Computed values

| compound | space group | system | expt. | functional | result |
|---|---|---|---|---|---|
| Y7GaN8 | P-6m2 | - | - | LAK | directional harmonic mean hole mass ⟨1/m_h*⟩⁻¹ 0.387 m_0 |
| monoclinic TiSnTe₄ | P2/m | +1% uniaxial strain along [010] | - | r2SCAN+D3(BJ)-ATM | density of states within about 0.2 eV of the Fermi energy 0.384 states/eV per atom; strain energy 0.719 meV atom⁻¹; σ (uniaxial, tension positive) 0.677 GPa |
| wurtzite InN | P63mc | at 4.5 GPa | - | PBEsol | volumetric strain -3.036 % |
| Li3SbNi2O6 | C2/c | +1.5% biaxial strain in the (100) plane | unstrained Li3SbNi2O6 (C2/m): volume 9.40 Å³/atom (298 K, diffraction) | PBE | volume 10.1 Å³ per atom |
| trigonal Hf₂NbMoN₄ | P3m1 | -0.8% biaxial strain in the (0001) plane | - | PET-OMat-S (machine-learned potential) | strain energy 1.780 meV atom⁻¹; average in-plane stress (tensile positive) -3.133 GPa |
| monoclinic Ga₂Al₂GeO₈ | C2/m | +1% uniaxial strain along [010] | - | PBEsol | cell length a 11.88 Å; unit cell dimension b 2.984 Å; unit cell dimension c 9.276 Å; ρ_calc 4.853 g/cm³; mean nearest-neighbour distance 1.847 Å; minimum first-shell coordination distance d_min of Ge 1.844 Å |
| cubic Cs₂HgSe | Fm3̄m | - | - | PET-OMAD-S+D3(BJ) (machine-learned potential) | polycrystalline longitudinal sound velocity 2.293 km/s; polycrystalline transverse sound velocity 1.232 km/s; Debye temperature from elastic constants 125.5 K |
| CuAu-I ordered GaInAs₂ | - | +1% biaxial strain in the (001) plane, other dimensions held | unstrained Ga0.5In0.5As (alloy, F-43m): band gap 0.81 eV | r2SCAN0 | computed electronic band gap 1.46 eV |
| SnTiS₂Se₂ | - | sheet | - | LDA | computed electronic band gap 0.00 eV |
| tetragonal AlNbO₄ | P4̄m2 | - | - | PBE | volume 10.1 Å³ per atom |
| monoclinic Li₂V₄O₁₁ | C2/m | - | - | SevenNet-0+D3(BJ) (machine-learned potential) | volume 11.3 Å³ per atom |
| rhombohedral GaB₃N₂As₂ | R3m | - | - | PBEsol | formation enthalpy -0.15 eV atom⁻¹ |
| rhombohedral RuCo | R3̄m | on the lattice of RuIr | - | optB88-vdW | density of states within about 0.2 eV of the Fermi energy 1.856 states/eV per atom; average electron speed at the Fermi level 3.235 10⁵ m/s; spin polarization near the Fermi level -19.23 %; highest spin magnetic moment among all atomic sites 1.504 μ_B |
| rhombohedral PtAu | R3̄m | -0.8% biaxial strain in the (0001) plane | - | r2SCAN | density of states within about 0.2 eV of the Fermi energy 0.488 states/eV per atom; average electron speed at the Fermi level 7.405 10⁵ m/s |
| orthorhombic AgAu₂ | Cmcm | +0.5% biaxial strain in the (001) plane | - | EAM (force field) | volume 16.8 Å³ per atom |
| tetragonal NaO | P4₂/mmc | - | Na2O2 (P-62m): formation enthalpy -510.9 kJ/mol, or -1.324 eV/atom (298 K) | MACE-MPA-0 (machine-learned potential) | formation enthalpy -0.81 eV atom⁻¹ |